First-principles data

Crystal & Space group & Case & Theory & Remark & Result & measured \\
\hline
Ta2CdBr6 & #12 & - & r2SCAN+D3(BJ) & - & density 6.885 g/cm³; mean distance to the nearest neighbour 2.699 Å; lattice constant a 15.13 Å; lattice constant b 3.534 Å; lattice constant c 9.006 Å; β of the conventional cell 107.2 ° & - \\
Ti3Co & #44 & - & SevenNet-0 (machine-learned potential) & doubtful: it relaxed to a cell whose proportions differ from the given one's by over 8% & lowest optical phonon at the zone centre (negative if imaginary) 77.89 cm⁻¹ & - \\
RhPtPdSn & #47 & neutral platinum vacancy defect, 32-atom supercell & LDA & - & density of states within about 0.4 eV of the Fermi level 0.805 states/eV per atom & - \\
Pb3O4 & P21/c & - & r2SCAN+rVV10 & - & formation energy -1.18 eV/atom & Pb3O4 (P42/mbc): formation enthalpy = -718.6 kJ/mol (298 K, Kubaschewski thermochemical tables) \\
SnSiC4N8 & #215 & - & LDA & - & calculated band gap 3.85 eV & - \\
VSn4S3Se7 & #156 & antimony substitutional on tin (site 2 of 4), substituted fraction x = 1/12 & r2SCAN+D3(BJ) & doubtful: the cells may differ in a second way, such as a distortion that only some of them made, so their differences needn't come from the stated change & net spin moment of the cell 3.123 μB & - \\
La2CuAl3 & P63/mmc & neutral Al interstitial, 36-atom cell, from the pure elements & PET-OMAD-S (machine-learned potential) & - & formation energy 1.72 eV & - \\
CaZnP & #12 & (110) slab, 14.9-Å-thick slab & PBEsol+U & doubtful: it includes the strain energy of another functional's geometry & surface energy 1.13 J/m2 & - \\
Ca4PtAu & #15 & - & SevenNet-0 (machine-learned potential) & - & formation energy -0.71 eV/atom & - \\
Al4NPAs2 & #121 & - & PBEsol & - & electron effective mass 0.19 m_e & - \\
Nb4Se3S5 & Cm & - & optB88-vdW & - & density of states within about 0.4 eV of the Fermi level 0.547 states/eV per atom & - \\
MgZnO2 & Pmma & (100) surface, 10.6 Å film & MACE-MPA-0 (machine-learned potential) & - & surface energy 0.70 J/m2 & - \\
Sc4AgZn2Al & #166 & - & optB88-vdW & - & density of states within about 0.4 eV of the Fermi level 0.855 states/eV per atom & - \\
Pd4Cu3Al2 & #164 & (10-10) slab, 10.9-Å-thick slab & r²SCAN & - & mean distance to the nearest neighbour 2.482 Å; distance between the film's outermost nuclei 9.559 Å; shortest distance between two atoms 2.381 Å & - \\
FeNbF6 & #225 & neutral iron vacancy defect, 32-atom supercell & r2SCAN+rVV10 & - & net spin moment of the cell 10 μB; largest spin moment on one atom 3.684 μB & - \\
LiCuAlGaSe4 & #82 & - & PBEsol & - & formation energy -0.73 eV/atom & - \\
TiMnRuSn & F-43m & Zn substituting for Mn, 1 in 8 & AM05 & - & density of states within about 0.4 eV of the Fermi level 0.731 states/eV per atom; spin polarisation near the Fermi level -38.51 %; net spin moment of the cell 4.945 μB; largest spin moment on one atom 2.752 μB & - \\
Ti2FePdSb2 & #122 & - & BEEF-vdW & - & hole mass (harmonic mean over directions) 0.753 m_e & - \\
TiSnSb & #70 & (010) slab, 12.1-Å-thick slab & LDA & doubtful: it includes the strain energy of another functional's geometry & surface energy 1.24 J/m2 & - \\
HfZr2MoC4 & #12 & (010) slab, 6.4-Å-thick slab & v2-sregTM & - & work function 3.68 eV & - \\
CaCu9Cd2 & #127 & (100) slab, 12.4-Å-thick slab & HSE06 & - & calculated band gap 0.00 eV & - \\
VMoIr6 & #187 & neutral iridium vacancy defect (site 1 of 2), 24-atom supercell, elemental reference states & HSE06 & doubtful: it includes the strain energy of another functional's geometry & formation energy 3.15 eV & - \\
Sr2Pd3P3 & #71 & - & r²SCAN & - & density of states within about 0.4 eV of the Fermi level 0.342 states/eV per atom & - \\
Cu2CoRhAl7 & #5 & - & r²SCAN & - & density 5.273 g/cm³; mean distance to the nearest neighbour 2.426 Å; lattice constant a 6.069 Å; lattice constant b 7.591 Å; lattice constant c 6.683 Å; β of the conventional cell 102.2 ° & - \\
PbSn4Te5 & #12 & antimony substitutional on tin (site 2 of 2), substituted fraction x = 1/12 & HSE06 & - & calculated gap between filled and empty levels 0.000 eV & - \\
Ge5Si4C & #160 & (11-20) slab, 3.8-Å-thick slab & HSE06 & - & ionization potential 4.88 eV & - \\
Ti4GaAlN2 & #187 & neutral oxygen interstitial defect, 32-atom supercell & LDA & - & density of states within about 0.4 eV of the Fermi level 0.424 states/eV per atom & - \\
In3Ga5Se4S4 & #156 & bromine substitutional on selenium (site 2 of 4), substituted fraction x = 1/12 & MS1 & doubtful: the moment doesn't fit the electron count, so bands are partly filled on this k-mesh & net spin moment of the cell 0.875 μB; largest spin moment on one atom 0.121 μB & - \\
CaH2PbO2Br2 & #8 & (010) slab, 7.8-Å-thick slab & HSE06 & - & surface energy 0.27 J/m2 & - \\
Rh2O3(II)-type ferric oxide & - & (100) slab, 10.3-Å-thick slab & HSE06 & doubtful & electron affinity 4.86 eV & Fe2O3 (α, R-3c): electron affinity = 4.5 eV \\
WRhPt & Imm2 & (100) surface, 6.8 Å film & HSE06 & - & calculated band gap 0.00 eV & - \\
Ni4AgAl5 & P4/mmm & (110) surface, 8.1 Å film & PBEsol & - & work function 4.72 eV & - \\